First-principles data

At the PET-OMat-S (machine-learned potential) level, C54 niobium disilicide shows a volume per atom of 14.8 A^3/atom. As measured, NbSi2 (P6222) has a volume of 14.60 Å³/atom (diffraction).